First-principles data

With GGA-PBE, we obtain for tetragonal Ca₄PBiO (space group I4mm) (fixed Ca₄AsBiO cell) an average nearest-neighbor distance ⟨dNN⟩ of 2.612 angstrom and a mean P-site bond distance (CN = 9) of 3.165 angstrom.

Calculations on an ultrathin sheet of iron thiogallate (under an in-plane biaxial strain of +1.5%) with GGA-PBEsol yield an average nearest-neighbor distance ⟨dNN⟩ of 2.297 angstrom, a vertical height h between the lowest and highest atoms of 9.021 angstrom, a minimum first-shell distance around S of 2.231 angstrom and a first-shell S bond distance (max.) of 2.450 angstrom.

With GGA-PBE, we obtain for FeNiB2 (space group Amm2) (+2.4% biaxial strain in the (001) plane, other dimensions held) an average nearest-neighbor distance ⟨dNN⟩ of 1.979 angstrom, a minimum first-shell distance around Fe of 2.125 angstrom and a first-shell Fe bond distance (max.) of 2.205 angstrom.

Calculations on rhombohedral Nb₂Hf₂C₃N (space group R3m) (fixed Hf₂Zr₂C₃N cell) with DFT-LDA yield an average nearest-neighbor distance ⟨dNN⟩ of 2.282 angstrom and a mean Nb-site bond distance (CN = 6) of 2.280 angstrom.

Calculations on hexagonal tripotassium phosphide (space group P6₃/mmc) ([11̄00], [0001] shear strain component = +5.4%) with GGA-PBE yield an average nearest-neighbor distance ⟨dNN⟩ of 3.308 angstrom, a minimum first-shell distance around P of 3.296 angstrom and a first-shell P bond distance (max.) of 3.845 angstrom.

Calculations on an ultrathin sheet of CdSn₃O₄ (fixed Sn₃ZnO₄ cell) with GGA-PBEsol yield an average nearest-neighbor distance ⟨dNN⟩ of 2.161 angstrom, a vertical height h between the lowest and highest atoms of 2.352 angstrom and a mean Cd-site bond distance (CN = 4) of 2.168 angstrom.

With GGA-PBE, we obtain for WRu2 (space group P-3m1) (on the lattice of WMo2) an average nearest-neighbor distance ⟨dNN⟩ of 2.681 angstrom and a mean Ru-site bond distance (CN = 8) of 2.788 angstrom.

With DFT-LDA, we obtain for α-lithium aluminium oxide (space group R3̄m) (+1% equibiaxial strain in (112̄0), other strain components zero) an average nearest-neighbor distance ⟨dNN⟩ of 1.949 angstrom, a minimum first-shell distance around Li of 2.090 angstrom and a first-shell Li bond distance (max.) of 2.099 angstrom.

With GGA-PBE, we obtain for rhombohedral Ti₅SnN₈ (space group R3̄m) (fixed SnGe₅N₈ cell) an average nearest-neighbor distance ⟨dNN⟩ of 1.958 angstrom and a first-shell ⟨d⟩ at the Ti site of 2.009 angstrom.

With GGA-PBEsol, we obtain for rhombohedral SnNi₂Sc₂S (space group R3m) (+2% equibiaxial strain in (0001), other strain components zero) an average nearest-neighbor distance ⟨dNN⟩ of 2.459 angstrom, a minimum first-shell distance around S of 2.336 angstrom and a first-shell S bond distance (max.) of 3.011 angstrom.

With r2SCAN+D3(BJ), we obtain for SnReS2Se2 (space group P3m1) (-3% biaxial strain in the (0001) plane, other dimensions held) an average nearest-neighbor distance ⟨dNN⟩ of 2.522 angstrom, a minimum first-shell distance around S of 2.393 angstrom and a first-shell S bond distance (max.) of 2.538 angstrom.

Calculations on orthorhombic ordered Ge₁.₅Si₁.₅N₄ (space group Imm2) (under uniaxial strain of +2.25% in the [100] direction, other dimensions fixed) with GGA-PBE yield an average nearest-neighbor distance ⟨dNN⟩ of 1.884 angstrom, a minimum first-shell distance around N of 1.831 angstrom and a first-shell N bond distance (max.) of 2.018 angstrom.

With GGA-PBEsol, we obtain for an ultrathin sheet of titanium(IV) selenide an average nearest-neighbor distance ⟨dNN⟩ of 2.555 angstrom, a vertical height h between the lowest and highest atoms of 3.233 angstrom, a unit cell dimension a of 3.428 angstrom and a mean Se-site bond distance (CN = 3) of 2.555 angstrom.

Calculations on Fe7Co3Pd3Ni (space group P4mm) (+3.6% biaxial strain in the (001) plane, other dimensions held) with GGA-PBE yield an average nearest-neighbor distance ⟨dNN⟩ of 2.588 angstrom, a minimum first-shell distance around Pd of 2.738 angstrom and a first-shell Pd bond distance (max.) of 2.826 angstrom.

Calculations on AlTaO4 (space group Pbcn) (+1% biaxial strain in the (001) plane, other dimensions held) with GGA-PBEsol yield an average nearest-neighbor distance ⟨dNN⟩ of 1.901 angstrom, a minimum first-shell distance around Al of 1.888 angstrom and a first-shell Al bond distance (max.) of 1.941 angstrom.

With DFT-LDA, we obtain for rhombohedral SnCd₂GeO₆ (space group R3) (fixed Zn₂SnGeO₆ cell) an average nearest-neighbor distance ⟨dNN⟩ of 1.909 angstrom.

With DFT-LDA, we obtain for trigonal FeLiS₂ (space group P3̄m1) ([0001], [11̄00] shear strain component = +3.6%) an average nearest-neighbor distance ⟨dNN⟩ of 2.297 angstrom, a minimum first-shell distance around Fe of 2.238 angstrom and a first-shell Fe bond distance (max.) of 2.256 angstrom.

Calculations on tetragonal lanthanum orthoniobate (space group P4̄m2) (fixed YNbO₄ cell) with r2SCAN meta-GGA yield an average nearest-neighbor distance ⟨dNN⟩ of 2.137 angstrom and a mean La-site bond distance (CN = 4) of 2.270 angstrom.

Calculations on Au2AgSn (space group P-6m2) (+2% biaxial strain in the (0001) plane, other dimensions held) with DFT-LDA yield an average nearest-neighbor distance ⟨dNN⟩ of 2.754 angstrom, a minimum first-shell distance around Sn of 2.819 angstrom and a first-shell Sn bond distance (max.) of 2.819 angstrom.

With GGA-PBE, we obtain for η-AuSn4 (space group Ccce) (on the lattice of CuSn4) an average nearest-neighbor distance ⟨dNN⟩ of 2.862 angstrom and a mean Au-site bond distance (CN = 8) of 2.875 angstrom.

Calculations on monoclinic Fe₂Mn (space group C2/m) (+1.5% equibiaxial strain in (001), other strain components zero) with GGA-PBEsol yield an average nearest-neighbor distance ⟨dNN⟩ of 2.439 angstrom, a minimum first-shell distance around Fe of 2.431 angstrom and a first-shell Fe bond distance (max.) of 2.524 angstrom.

With GGA-PBEsol, we obtain for tetragonal GaScAs₂O₈ (space group P4̄) (fixed ScGaP₂O₈ cell) (remark: doubtful) an average nearest-neighbor distance ⟨dNN⟩ of 1.742 angstrom and a mean As-site bond distance (CN = 4) of 1.712 angstrom.

With GGA-PBEsol, we obtain for Li3Au (space group Fm-3m) (remark: doubtful) an average nearest-neighbor distance ⟨dNN⟩ of 2.689 angstrom, a unit cell dimension a of 6.211 angstrom and a mean Au-site bond distance (CN = 8) of 2.689 angstrom. Experiment gives it a = 6.302 Å (diffraction).

Calculations on orthorhombic NiCo₂Fe₃ (space group Cmmm) (fixed Fe₃Co₂Pd cell) with GGA-PBE yield an average nearest-neighbor distance ⟨dNN⟩ of 2.518 angstrom and a mean Ni-site bond distance (CN = 14) of 2.696 angstrom.

With GGA-PBEsol, we obtain for monoclinic Co₄MnW₃P₄ (space group Pm) (+1.6% equibiaxial strain in (010), other strain components zero) an average nearest-neighbor distance ⟨dNN⟩ of 2.282 angstrom, a minimum first-shell distance around Mn of 2.396 angstrom and a first-shell Mn bond distance (max.) of 2.552 angstrom.

With GGA-PBEsol, we obtain for monoclinic Ag₅MnV (space group Cm) ([010], [001] shear strain component = +3.38%) (remark: not the ground state) an average nearest-neighbor distance ⟨dNN⟩ of 2.759 angstrom, a minimum first-shell distance around V of 2.755 angstrom and a first-shell V bond distance (max.) of 2.910 angstrom.

Calculations on an ultrathin sheet of ZrSnSe₂Te₂ (under an in-plane biaxial strain of +1.2%) with GGA-PBE yield an average nearest-neighbor distance ⟨dNN⟩ of 2.799 angstrom, a vertical height h between the lowest and highest atoms of 3.713 angstrom, a minimum first-shell distance around Te of 2.924 angstrom and a first-shell Te bond distance (max.) of 3.039 angstrom.

Calculations on Ga3AlAs4 (space group Pmm2) (+3% uniaxial strain along [100], other dimensions held) with GGA-PBEsol yield an average nearest-neighbor distance ⟨dNN⟩ of 2.466 angstrom, a minimum first-shell distance around As of 2.464 angstrom and a first-shell As bond distance (max.) of 2.491 angstrom.

Calculations on CeNi2Si2 (space group I4/mmm) (on the lattice of CeNi2As2) with GGA-PBEsol yield an average nearest-neighbor distance ⟨dNN⟩ of 2.495 angstrom and a mean Si-site bond distance (CN = 5) of 2.388 angstrom.

With GGA-PBE, we obtain for rhombohedral InSc₃O₆ (space group R3) (under uniaxial strain of -3.6% in the [0001] direction, other dimensions fixed) an average nearest-neighbor distance ⟨dNN⟩ of 2.068 angstrom, a minimum first-shell distance around O of 2.060 angstrom and a first-shell O bond distance (max.) of 2.281 angstrom.

With GGA-PBE, we obtain for Al5NP4 (space group R3m) (on the lattice of Ga5NP4) an average nearest-neighbor distance ⟨dNN⟩ of 2.247 angstrom and a first-shell ⟨d⟩ at the Al site of 2.308 angstrom.

Calculations on gamma-CuTi-type AgZr (-1.5% equibiaxial strain in (100), other strain components zero) with r2SCAN meta-GGA yield an average nearest-neighbor distance ⟨dNN⟩ of 2.880 angstrom, a minimum first-shell distance around Zr of 2.909 angstrom and a first-shell Zr bond distance (max.) of 3.481 angstrom.